Calculated properties

According to r²SCAN-L, BaPdGe$_3$ (space group #107) (pressurized to 2 GPa) has a volume of 22 Å³/atom.
At the hybrid DFT (HSE06) level, Zr4SnC2Se (space group P-6m2) shows a volume of 17 Å³/atom.
At the DFT (r2SCAN) level, Ca$_4$AsBiO (space group #107) shows a volume of 25 Å³/atom.
According to DFT (r2SCAN), CaZnHgF$_6$ (space group #44) has a volume of 13 Å³/atom.
At the DFT-PBEsol level, YAuZnIn (space group #216) shows a volume of 20 Å³/atom.
According to hybrid DFT (HSE06), potassium niobate (KNbO$_3$) (space group #99) has a volume of 13 Å³/atom. When it is measured, the volume is 12.98 Å³/atom (diffraction).
At the DFT (r2SCAN) level, Y$_4$Se$_5$S (space group #2) shows a volume of 28 Å³/atom.
According to DFT (r2SCAN), Ir$_4$Cd$_4$AlB (space group #12) has a volume of 17 Å³/atom.
At the mBEEF level, GeSi$_3$ (space group #156) (under biaxial strain of +2.4% in the (0001) plane) (remark: doubtful: the cells may differ in a second way, such as a distortion that only some of them made, so their differences needn't come from the stated change) shows a volume of 21 Å³/atom.
According to DFT-PBEsol, Ba$_3$InO$_5$ (space group #140) has a volume of 18 Å³/atom.
According to WC, Sr2Au4ZnAgAl4 (space group C2/m) (at 2 GPa) has a volume of 20 Å³/atom.
According to DFT-PBEsol, BiSF (space group #186) has a volume of 21 Å³/atom.